DFT results

| Crystal | Symmetry | System | Theory | Remark | Average volume per atom [Å³ per atom] | expt. |
|---|---|---|---|---|---|---|
| Bi2RuAlO6 | R-3 | - | GGA-PBEsol | - | 11.5 | - |
| PtSiCSn | P3m1 | -0.75% biaxial strain in the (0001) plane | rev-vdW-DF2 | - | 16.1 | - |
| Ba2SbVO6 | P4/mmm | no spin | GGA-PBE | - | 14.1 | - |
| In2GaAlN4 | Pm, #6 | - | GFN1-xTB (tight binding) | - | 14.7 | - |
| Hf5Co4Ni | P4/mmm, #123 | (001)-plane biaxial strain: +1% | PET-OMat-S (machine-learned potential) | - | 15.9 | - |
| LuOI | P4/nmm, #129 | (001)-plane biaxial strain: -2% | PBE+D3(BJ) | - | 21.9 | unstrained LuOI (P4/nmm): volume 22.80 Å³/atom (293 K, diffraction) |
| InBN2 | Cm, #8 | - | r²SCAN | - | 10.2 | - |
| SnHf2SiO8 | P2, #3 | - | GGA-PBE | - | 11.1 | - |
| Mo3WS8 | Pmm2, #25 | (010)-plane biaxial strain: +0.8% | PBE+D3(BJ) | - | 17.5 | - |
| Ag2InSn | P-6m2 | - | GGA-PBE | - | 22.2 | - |
| Mg2CdCaS4 | Cm, #8 | - | GGA-PBEsol | - | 24.9 | - |
| InAl3As4 | Amm2, #38 | - | GGA-PBEsol | - | 24.1 | - |
| CsNiRhF6 | Imma, #74 | - | PBE+U | - | 16.1 | - |
| Na2AuP | Cmcm | - | GGA-PBE | - | 22.1 | - |
| W4Se5Te3 | P3m1 | +0.75% biaxial strain in the (0001) plane | PBE+D3(BJ) | - | 21.7 | - |
| Mg2SeTe | R3m, #160 | - | WC | - | 30.3 | - |
| Li3N | P6/mmm | +1% biaxial strain in the (0001) plane | GGA-PBEsol | - | 11.1 | unstrained Li3N (P6/mmm): volume 11.36 Å³/atom (diffraction) |
| Sr2HfTiO6 | P4/mmm, #123 | (100)-plane biaxial strain: -1.5% | CHGNet 0.3.0 (machine-learned potential) | - | 13.0 | - |
| CuGaW2O8 | P2, #3 | (001)-plane biaxial strain: -3% | PET-MAD-S 1.6+D3(BJ) (machine-learned potential) | - | 10.2 | - |
| Al3NiN | Pm-3m | - | RPBE | - | 12.2 | - |
| rock-salt SnSe | Fm-3m | - | GGA-PBE | - | 27.7 | volume 27.27 Å³/atom (diffraction) |
| SiGe | P3m1, #156 | (0001)-plane biaxial strain: +3% | MACE-MPA-0 (machine-learned potential) | - | 22.8 | - |
| LaGdV2O6 | P4/mmm, #123 | - | GGA-PBE | not the ground state | 11.6 | - |
| CSi7 | Pm, #6 | uniaxial [100] strain of -3% | r²SCAN | - | 16.9 | - |
| Cd2Zn3Se4Te | Imm2, #44 | (001)-plane biaxial strain: -1.5% | Stillinger-Weber (force field) | - | 25.4 | - |
| BaTaO3 | Pm-3m, #221 | - | MACE-MPA-0 (machine-learned potential) | - | 14.1 | - |
| DyNiAs2 | P4/nmm | - | GGA-PBE | - | 18.4 | - |
| Al3Nb3C4 | P-3m1, #164 | at p = 5 GPa | PET-OMat-S (machine-learned potential) | - | 12.5 | - |
| LiI | Fm-3m | -2% biaxial strain in the (001) plane | MACE-MPA-0+D3(BJ) (machine-learned potential) | - | 24.9 | unstrained LiI (Fm-3m): volume 27.00 Å³/atom (diffraction) |
| ZrSiO4 | P2, #3 | - | GGA-PBE | - | 18.8 | ZrSiO4 (I41/amd): volume 10.90 Å³/atom (diffraction) |
| In4TeSe2S | P3m1 | P3m1 order with 0% unlike pairs | PBE+D4 | - | 30.0 | - |
| TiNb2TaSi4 | Pmm2, #25 | - | PET-MAD-S 1.6 (machine-learned potential) | - | 15.6 | - |